First-principles data

DFT-PBEsol run on InAl5P6 (P3m1) finished: bulk modulus = 83 GPa
PET-MAD-S 1.6+D3(BJ) (machine-learned potential) run on hexagonal CsMgCl₃ (P6₃/mmc), biaxially strained by -0.5% in the (0001) plane finished: energy relative to the unstrained cell = 0.199 meV/atom, mean in-plane stress, positive in tension = -0.237 GPa
DFT (LDA) run on α-Ta finished: bulk modulus = 224 GPa [experimental value: bulk modulus = 196 GPa (single crystal, 298 K, ultrasonic pulse superposition)]
DFT-PBEsol run on MoSnS₂Se₂, two-dimensional crystal finished: work function = 5.39 eV
DFT-PBE run on CoIrSi₂ (P2₁) finished: volume = 12.3 Å³ per atom
DFT-PBE run on SnWO₅ (Pmn2₁) finished: volume = 14.5 Å³ per atom
DFT-PBE run on ordered Sn₀.₅Ge₀.₅TiO₄ (Pmmm), -0.8% [001] uniaxial strain (remark: doubtful: it includes the strain energy of another functional's geometry) finished: energy relative to the unstrained cell = 4.144 meV/atom
rigid-ion Morse (force field) run on ordered Zr₀.₂₅Ti₀.₇₅O₂ (Pm) finished: volume = 17.9 Å³ per atom
PBE+D4 run on AgAl₄ (I4/mmm) finished: density of states within about 0.2 eV of the Fermi level = 0.322 states/eV per atom
DFT-PBE run on bcc Sc finished: volume = 24.9 Å³ per atom [experimental value: Sc (P63/mmc): volume = 24.81 Å³/atom (diffraction)]
HSE06@PBE run on ordered InAl₀.₅Ga₀.₅S₃ (Cm) finished: calculated band gap = 2.04 eV
DFT-PBEsol run on wolframite-type MgWO₄, biaxially strained by +0.8% in the (100) plane finished: longest distance from W to its first shell of neighbours = 2.127 Å, strain normal to the (100) plane = -0.735 %
DFT-PBEsol run on Ni₈CP (P4/mmm) finished: energy of formation = 0.33 eV per atom
DFT-PBE run on HfMoN₂ (P3̄m1) finished: lowest optical phonon at the zone centre (negative if imaginary) = 148.8 cm⁻¹
MACE-MPA-0 (machine-learned potential) run on Ga2Al2SbAs3 (Cm), +2.25% biaxial strain in the (010) plane, other dimensions held finished: energy relative to the unstrained cell = 11.09 meV/atom, mean in-plane stress, positive in tension = 3.000 GPa
PBE+D3(BJ) run on HfPtSe4 (P2/m), at 2 GPa finished: longest distance from Pt to its first shell of neighbours = 2.584 Å, change in volume = -4.750 %